* Mo5Ag(100) (space group P2/m), 8.0 Å thin film: HSE theoretical E_gap 0.0 eV
* tritin tetraoxide (space group P21/c): rev-vdW-DF2 theoretical E_gap 2.0 eV [expt.: Sn3O4 (P21/c): band gap 2.46 eV (powder, nanostructure, UV-vis diffuse reflectance)]
* UGeO4 (space group I41/a), (001) surface, 11.0 Å film: GGA-PBEsol (remark: doubtful) theoretical E_gap 0.0 eV
* SmPtSi (space group I41md): HSE12s theoretical E_gap 0.0 eV
* RuRhPtAl3(010) (space group Amm2), 8.3 Å thin film: mBEEF theoretical E_gap 0.0 eV
* In8Al, (100) film, about 10 Å thick: r²SCAN theoretical E_gap 0.0 eV
* LiVOsPb (space group F-43m): HSE theoretical E_gap 0.7 eV
* BaZnIn (space group C2/m): TM theoretical E_gap 0.0 eV